{"compound": "Ni6SiS2", "space_group": "#107", "system": "(100) face, 5.2 Å thick layer", "method": "DFT (r2SCAN)", "electronic density of states near the Fermi level (within about 0.2 eV) [states/eV per atom]": 0.833}
{"compound": "Ba2ScO4", "space_group": "#139", "system": "(001) face, 13.2 Å thick layer", "method": "r2SCAN+rVV10", "electronic density of states near the Fermi level (within about 0.2 eV) [states/eV per atom]": 1.213}
{"compound": "MoCr", "space_group": "#65", "system": "(010) face, 6.4 Å thick layer", "method": "DFT (LDA)", "electronic density of states near the Fermi level (within about 0.2 eV) [states/eV per atom]": 1.204, "largest single-site spin moment (m_max) [μB]": 0.000, "spin polarization ratio near the Fermi energy [%]": 1.28}
{"compound": "Sr2MgAu", "space_group": "#123", "system": "(110) face, 13.4 Å thick layer", "method": "r2SCAN+SOC", "remark": "doubtful", "electronic density of states near the Fermi level (within about 0.2 eV) [states/eV per atom]": 0.872}
{"compound": "FrRhF6", "space_group": "#148", "system": "(11-20) face, 8.0 Å thick layer", "method": "DFT (PBEsol)", "electronic density of states near the Fermi level (within about 0.2 eV) [states/eV per atom]": 0.975, "spin polarization ratio near the Fermi energy [%]": -100, "largest single-site spin moment (m_max) [μB]": 1.028}
{"compound": "La2Au6Al", "space_group": "#164", "system": "(11-20) face, 6.3 Å thick layer", "method": "r2SCAN+SOC", "electronic density of states near the Fermi level (within about 0.2 eV) [states/eV per atom]": 0.479}
{"compound": "TaNb3O8", "space_group": "#71", "system": "(001) face, 10.5 Å thick layer", "method": "DFT (r2SCAN)", "electronic density of states near the Fermi level (within about 0.2 eV) [states/eV per atom]": 0.428}
{"compound": "Ba4Mg5Y", "system": "(110) surface slab, about 12 Å thick, orientation given in the ordered crystal's axes, with strontium in place of the outermost barium", "method": "DFT (PBEsol)", "electronic density of states near the Fermi level (within about 0.2 eV) [states/eV per atom]": 1.097}
{"compound": "LaPdGaAl2", "space_group": "#44", "system": "(010) face, 8.7 Å thick layer", "method": "DFT (r2SCAN)", "electronic density of states near the Fermi level (within about 0.2 eV) [states/eV per atom]": 0.624}
{"compound": "SrPt2CuSi2", "space_group": "#164", "method": "mBEEF", "electronic density of states near the Fermi level (within about 0.2 eV) [states/eV per atom]": 0.333}
{"compound": "NiAgCu2Al6", "space_group": "Cm", "system": "(010) surface, 4.1 Å film", "method": "hybrid DFT (HSE06)", "remark": "doubtful", "electronic density of states near the Fermi level (within about 0.2 eV) [states/eV per atom]": 0.314}
{"compound": "PtNiCu3", "space_group": "#44", "system": "(010) face, 3.5 Å thick layer", "method": "PBEsol+SOC", "electronic density of states near the Fermi level (within about 0.2 eV) [states/eV per atom]": 1.099, "largest single-site spin moment (m_max) [μB]": 0.351, "maximum absolute local orbital moment [μB]": 0.059}
{"compound": "Ca2Ni", "space_group": "#63", "system": "(100) face, 8.3 Å thick layer", "method": "r2SCAN+rVV10", "electronic density of states near the Fermi level (within about 0.2 eV) [states/eV per atom]": 0.823}
{"compound": "Sc4Co", "space_group": "I4/m", "system": "(101) surface, 11.9 Å film", "method": "DFT (PBEsol)", "electronic density of states near the Fermi level (within about 0.2 eV) [states/eV per atom]": 1.343}
{"compound": "Pt2NiCu3", "space_group": "#12", "method": "HSE12s", "electronic density of states near the Fermi level (within about 0.2 eV) [states/eV per atom]": 0.352}
{"compound": "Zr2SeTe3", "space_group": "#164", "system": "two-dimensional crystal, 1 layer thick", "method": "MS-B86bl", "electronic density of states near the Fermi level (within about 0.2 eV) [states/eV per atom]": 0.166}
{"compound": "β-LiSn", "system": "(001) face, 17.1 Å thick layer", "method": "optB86b-vdW", "electronic density of states near the Fermi level (within about 0.2 eV) [states/eV per atom]": 0.413}
{"compound": "V4Pd", "space_group": "#69", "method": "SG4", "electronic density of states near the Fermi level (within about 0.2 eV) [states/eV per atom]": 1.251}
{"compound": "V5WRu4", "space_group": "#123", "method": "DFT (PBEsol)", "electronic density of states near the Fermi level (within about 0.2 eV) [states/eV per atom]": 1.173}
{"compound": "TaAlSi", "space_group": "#153", "system": "(0001) face, 9.0 Å thick layer", "method": "WC", "electronic density of states near the Fermi level (within about 0.2 eV) [states/eV per atom]": 0.597}
{"compound": "Y4ZnC2Bi", "space_group": "#187", "system": "(11-20) face, 7.2 Å thick layer", "method": "DFT (r2SCAN)", "electronic density of states near the Fermi level (within about 0.2 eV) [states/eV per atom]": 0.319}
{"compound": "Zr6InC", "space_group": "#148", "system": "(11-20) face, 12.8 Å thick layer", "method": "MGGAC", "electronic density of states near the Fermi level (within about 0.2 eV) [states/eV per atom]": 0.925}
{"compound": "HfTiV2Se8", "space_group": "C2/m", "system": "sheet, 1 layer", "method": "DFT (r2SCAN)", "electronic density of states near the Fermi level (within about 0.2 eV) [states/eV per atom]": 0.275, "spin polarization ratio near the Fermi energy [%]": 63.79, "largest single-site spin moment (m_max) [μB]": 1.409}
{"compound": "WMoRu6", "space_group": "#164", "system": "(0001) face, 8.6 Å thick layer", "method": "DFT (r2SCAN)", "electronic density of states near the Fermi level (within about 0.2 eV) [states/eV per atom]": 0.966}
{"compound": "Ca2PtAu", "space_group": "#38", "system": "(010) face, 7.8 Å thick layer", "method": "MS-PBEl", "electronic density of states near the Fermi level (within about 0.2 eV) [states/eV per atom]": 0.391}
{"compound": "CrRh2", "space_group": "#63", "system": "(010) face, 6.8 Å thick layer", "method": "HSE12s", "remark": "doubtful: the cells may be in different spin or electronic states, so their differences needn't come from the stated change", "electronic density of states near the Fermi level (within about 0.2 eV) [states/eV per atom]": 1.074}
{"compound": "VCr2", "space_group": "#63", "system": "(010) face, 6.1 Å thick layer", "method": "DFT (LDA)", "electronic density of states near the Fermi level (within about 0.2 eV) [states/eV per atom]": 1.099}
{"compound": "SnAu", "system": "(110) film, about 15 Å thick, with Bi for the outermost Sn", "method": "HLE17", "electronic density of states near the Fermi level (within about 0.2 eV) [states/eV per atom]": 0.389}
{"compound": "MnRu2Sn", "space_group": "Fm-3m", "method": "r2SCAN+rVV10", "remark": "not the ground state", "electronic density of states near the Fermi level (within about 0.2 eV) [states/eV per atom]": 0.773, "average vF [10⁵ m/s]": 3.106, "spin polarization ratio near the Fermi energy [%]": 84.40, "largest single-site spin moment (m_max) [μB]": 3.575, "experiment": "ordered moment = 3.4 μB (for Mn, 15 K, neutron powder diffraction)"}
{"compound": "Pd3AuIn", "space_group": "#63", "system": "(100) face, 6.9 Å thick layer", "method": "DFT (r2SCAN)", "electronic density of states near the Fermi level (within about 0.2 eV) [states/eV per atom]": 0.483}
{"compound": "TaRh2Zn", "space_group": "#139", "method": "HISS+SOC", "electronic density of states near the Fermi level (within about 0.2 eV) [states/eV per atom]": 0.237, "average vF [10⁵ m/s]": 8.250}
{"compound": "W2Fe3P", "space_group": "#194", "system": "(10-10) face, 8.2 Å thick layer", "method": "DFT (r2SCAN)", "electronic density of states near the Fermi level (within about 0.2 eV) [states/eV per atom]": 0.616, "spin polarization ratio near the Fermi energy [%]": -27.09, "largest single-site spin moment (m_max) [μB]": 2.925}